Simulation summary

Within r2SCAN+D3(BJ)-ATM, ilmenite-type NaNbO3 [R-3] is found to have a calculated bandgap of 4.58 eV. In experiments on NaNbO3 (Pbcm), the band gap is 3.78 eV (295 K, spectroscopic ellipsometry).